Calculated properties

| formula | space group | method | computed band gap Eg [eV] | measured |
|---|---|---|---|---|
| TiHfO2 | P-6, no. 174 | HSE06 | 0.00 | - |
| MgCdW3N6 | R3 | GGA-PBE | 0.00 | - |
| Al2ZrSi | I4/mmm, no. 139 | r²SCAN | 0.00 | - |
| AlCo2Nb2Sb | I-42d, no. 122 | GGA-PBE | 0.61 | - |
| AgK2Sb | Cmcm, no. 63 | HSE06 | 1.68 | - |
| LiKS | P4/nmm, no. 129 | r2SCANh | 4.32 | - |
| Al3K2Rb2F13 | P2/m, no. 10 | r2SCAN+rVV10 | 7.63 | - |
| BaCu2TiSe4 | Pbcm | HSEsol | 2.05 | - |
| divanadium pentoxide (V2O5) | Fdd2, no. 43 | HSE06 | 4.17 | V2O5 (layered bulk V2O5, Pmmn): optical gap = 2.35 eV (optical measurement from earlier literature) |
| NaNO3 | C2/c | DD-r2SCANH | 8.92 | - |
| GaCu2BS4 | Pmn2_1, no. 31 | HSE06 | 2.15 | - |
| BaPS3 | P2_1/c, no. 14 | HSE06 | 4.27 | band gap = 4.3 eV (powder, 295 K, UV-vis diffuse reflectance) |